Within r2SCAN meta-GGA, Ir2FeAl (Fm-3m) is found to have a net moment of 1.14 μB per atom.
Within r2SCAN+rVV10, NpPo2Rb (#166) is found to have a volume of 41.4 Å³ per atom.
V6FeRh (Cmmm) was studied in r2SCAN meta-GGA, where its shear modulus equals 75.7 GPa, its Young's modulus equals 198 GPa, its Poisson ratio equals 0.31, its density equals 7.44 g/cm³, its hydrostatic bulk modulus equals 174 GPa and its universal anisotropy index equals 0.65.
Within r2SCAN meta-GGA, BrGeO4Pa (#12) is found to have an electron density of states mass of 30 m_e, an effective density of conduction states at 300 K of 4.1e+21 per cm³, a distance to the next conduction band of 0.00 eV, a hole mass of 1.1 m_e, a hole density of states mass of 8.7 m_e and an effective density of valence states at 300 K of 6.4e+20 per cm³.
CuMnNiO4 (#74) was studied in HSE06 hybrid DFT, where its sizes of the largest moments within atomic spheres (Mn) equals 2.71 μB, its sizes of the largest moments within atomic spheres (Ni) equals 1.66 μB and its sizes of the largest moments within atomic spheres (Cu) equals 0.70 μB.
Na2MnHf2Te6 (C2/m) was studied in r2SCAN+rVV10, where its electron mass (along b) equals 0.38 m_e, its electron mass (at 6° from the normal to the bc plane) equals 0.74 m_e and its electron mass (at 6° from c) equals 2.5 m_e.
Within r2SCAN meta-GGA, Ga8Mg3Zn3 (#71) is found to have a reflectance (450 nm) of 77 %, a reflectance (550 nm) of 76 %, a reflectance (633 nm) of 76 % and a reflectance (650 nm) of 75 %.
Within r2SCAN+U, FePtO4 (Cmmm) is found to have a calculated band gap with spin-orbit coupling of 0.00 eV.
CsScGeSe3 (P21/m) was studied in r2SCAN+rVV10, where its electrons per atom (filled shells, Cs 5p) equals 6.0, its band centre from the valence band top (filled shells, Cs 5p) equals -8.93 eV, its electrons per atom (filled shells, Sc 3d) equals 1.6, its electrons per atom (filled shells, Ge 4s) equals 1.7, its band centre from the valence band top (filled shells, Ge 4s) equals -7.50 eV and its electrons per atom (filled shells, Ge 4p) equals 2.2.
BIr2Rh4Sc2 (#139) was studied in r2SCAN meta-GGA, where its electrons per atom (filled shells, Sc 3d) equals 1.8, its band centre from the Fermi level (filled shells, Sc 3d) equals -2.42 eV, its electrons per atom (filled shells, Rh 4d) equals 8.2, its band centre from the Fermi level (filled shells, Rh 4d) equals -2.73 eV, its electrons per atom (filled shells, Ir 5d) equals 7.9 and its band centre from the Fermi level (filled shells, Ir 5d) equals -2.90 eV.
Tl2SnTe5 (I4/mcm) was studied in r2SCAN+rVV10, where its energy of formation equals -0.24 eV per atom.
Within r2SCAN meta-GGA, BiCaGa2O6 (#146) is found to have an electrons per atom (filled shells, Ga 4p) of 0.8, a band centre from the valence band top (filled shells, Ga 4p) of -4.16 eV, an electrons per atom (filled shells, O 2p) of 5.0 and a band centre from the valence band top (filled shells, O 2p) of -2.67 eV.
Within r2SCAN meta-GGA, Ba2Au3Al (Pmm2) is found to have a permittivity at 633 nm (ε1) of -5.0 and a permittivity at 633 nm (ε2) of 9.4.
Cl5CsTl4 (#71) was studied in r2SCAN+rVV10, where its mean electron mass equals 0.55 electron masses.
Within r2SCAN meta-GGA, Hf2NiAs2 (P63/mmc) is found to have a states at the Fermi level of 0.13 per eV per atom.
Within r2SCAN meta-GGA, LiNbSSe (#164) is found to have an electron density of states mass of 2.1 m_e, an effective density of conduction states at 300 K of 7.5e+19 per cm³, a distance to the next conduction band of 0.47 eV, a hole mass of 0.63 m_e, a hole density of states mass of 0.62 m_e and an effective density of valence states at 300 K of 1.2e+19 per cm³.
Within r2SCAN+U shifted to the HSE06 gap, MgSc2MoO6 (P1) is found to have a refractive index at long wavelengths of 2.14, an electronic permittivity of 4.56, a refractive index at 589 nm of 2.26, a birefringence at long wavelengths of 0.121, a birefringence at 589 nm of 0.211 and an onset of direct absorption at 1 per μm of 2.08 eV.
Within r2SCAN meta-GGA, CuLaSi2Zn (#119) is found to have a mean interband ε2 from 800 to 2500 nm of 26.
Au12Ga2In5 (#12) was studied in r2SCAN meta-GGA, where its states at Fermi level with spin-orbit coupling equals 0.26 per eV per atom.
Al4Au3Sr2Zn (#115) was studied in r2SCAN meta-GGA, where its interband ε2 (3 eV) equals 6.5 and its interband ε2 (5 eV) equals 5.7.
Within r2SCAN meta-GGA, Pd3Ge (Pm-3m) is found to have an electrons per atom (filled shells, Pd 4d) of 9.3, a band centre from the Fermi level (filled shells, Pd 4d) of -2.87 eV, an electrons per atom (filled shells, Ge 4s) of 1.5, a band centre from the Fermi level (filled shells, Ge 4s) of -8.54 eV, an electrons per atom (filled shells, Ge 4p) of 2.5 and a band centre from the Fermi level (filled shells, Ge 4p) of -4.47 eV.
Within r2SCAN meta-GGA, Mo3Nb2Ta (#123) is found to have a mean Bader basin volume (Ta) of 15.6 Å³, a mean Bader basin volume (Nb) of 15.0 Å³ and a mean Bader basin volume (Mo) of 18.1 Å³.
CuLa2Mg4Pd (#38) was studied in r2SCAN meta-GGA, where its quadrupole coupling size (Cu) equals 31.2 MHz and its highest NQR line (Cu) equals 15.7 MHz.
CuSbSe3 (#36) was studied in r2SCAN+rVV10, where its nearest neighbours (Cu–Se) equals 2.33 Å and its nearest neighbours (Sb–Se) equals 2.62 Å.
Within r2SCAN shifted to the HSE06 gap, BaZnF4 (I41/a) is found to have an onset of direct absorption at 1 per μm of 7.63 eV, a calculated onset above band gap of 0.09 eV, an onset of direct absorption at 10 per μm of 8.59 eV, a direct absorption at 589 nm of 0.00 per μm and an efficiency of an ideal solar cell 0.5 μm thick by direct absorption of 0.0 %.
YScAl3Si2 (Cm) was studied in r2SCAN meta-GGA, where its interband ε2 (3 eV) equals 21 and its interband ε2 (5 eV) equals 9.2.
Mo2O8PbTl2 (#166) was studied in r2SCAN meta-GGA (remark: elastically unstable), where its elastic constant (C11) equals 52.7 GPa, its elastic constant (C12) equals 32.9 GPa, its elastic constant (C13) equals 32.5 GPa, its elastic constant (C33) equals 82.8 GPa, its elastic constant (C44) equals 0.0 GPa and its elastic constant (C14) equals 5.0 GPa.
MgV2O4 (Pbcm) was studied in r2SCAN+U, where its volume equals 9.7 Å³ per atom. Experimentally, MgV2O4 (Fd-3m) has a volume of 10.66 Å³/atom (diffraction).
Within r2SCAN+rVV10, Fr3O6RbTe2 (#164) is found to have an electron mass (in the ab plane) of 1.1 m_e and an electron mass (along c) of 7.1 m_e.
Within r2SCAN+U, K2Mo3Ni2O12 (#14) is found to have an energy of formation of -1.93 eV per atom.
Within r2SCAN meta-GGA, BiGa2Mg4 (#119) is found to have a quadrupole coupling size (Bi) of 325 MHz and a highest NQR line (Bi) of 53.2 MHz.
Within r2SCAN meta-GGA, RbKZrF6 (P-31c) is found to have a field gradient Vzz (Rb) of 2.98 ×10²¹ V/m², a field gradient's asymmetry (Rb) of 0.00, a quadrupole coupling size (Rb) of 9.61 MHz, a highest NQR line (Rb) of 4.81 MHz, a field gradient Vzz (K) of 1.78 ×10²¹ V/m² and a field gradient's asymmetry (K) of 0.00.